Compound	Symmetry	System	Method	Result	experiment
gadolinium iron oxide (GdFeO₃)	#161	-	r²SCAN+U	ΔH<sub>f</sub> -2.77 eV atom⁻¹	GdFeO3 (Pnma): formation enthalpy -1370 kJ/mol (compiled experimental thermochemistry)
Li2Te	P63/mmc	(11-23) surface	r²SCAN+rVV10	surface energy γ 0.33 J m⁻²	-